## Ca₃SnSe₄ [P4/mmm, tetragonal]
TASK results
calculated band gap: 0.9 eV

## LaTi2PdRh [I4mm]
r²SCAN results
lattice constant a: 4.375 Å
lattice constant c: 10.63 Å
density: 7.246 g/cm³
mean distance to the nearest neighbour: 2.692 Å

## PbGeTe₃ [P3̄1m, trigonal]
rVV10 results
calculated band gap: 0.0 eV

## In₃Ga₃Se₂STe₃ [P1, triclinic]
r²SCAN results
calculated band gap: 0.7 eV

## AlGaNP [P1, triclinic], +2.25% uniaxial strain along [100]
GGA-PBEsol results
remark: without LO-TO splitting
top optical phonon: 657 cm⁻¹

## La₂Ni₃Ge [P6̄m2, hexagonal], +1% biaxial strain in the (0001) plane, other dimensions held
LDA results
density of states within about 0.2 eV of the Fermi level: 0.657 states/eV per atom
energy relative to the unstrained cell: 3.065 meV/atom
mean in-plane stress, positive in tension: 2.595 GPa

## PtCl₃I [C2/m, monoclinic]
rVV10 results
lowest optical phonon at the zone centre (negative if imaginary): 58.77 cm⁻¹

## SrZn₄S₅ [C2/m, monoclinic]
GGA-PBEsol results
energy of formation: -0.8 eV per atom

## MgIn₃ [Pm3̄m, cubic]
LDA results
density of states within about 0.2 eV of the Fermi level: 0.371 states/eV per atom
mean Fermi velocity: 12.93 10⁵ m/s

## HfTiMoPd [F4̄3m, cubic]
GGA-PBEsol results
volume: 16 Å³ per atom

## Rb₂Li₂CaZnSe₄ [C222, orthorhombic], +3.38% shear strain between [010] and [001]
r²SCAN results
static permittivity: 10

## CuF [I4/mmm, tetragonal]
r2SCAN+rVV10 results
lowest optical phonon at the zone centre (negative if imaginary): 55.60 cm⁻¹

## SiC [Imm2], +0.8% biaxial strain in the (100) plane
Tersoff (force field) results
volume: 11 Å³ per atom
experiment: unstrained SiC (24-layer polytype, R3m): volume 10.37 Å³/atom (diffraction)

## Ti₂HfC₃ [Immm, orthorhombic]
r2SCAN+SOC results
energy of formation: -1.0 eV per atom

## InGa₃Al₂Sb₆ [Cm, monoclinic]
MACE-MPA-0 (machine-learned potential) results
energy of formation: -0.2 eV per atom

## La₆MoSe₁₂ [R3̄, rhombohedral]
GGA-PBEsol results
volume: 28 Å³ per atom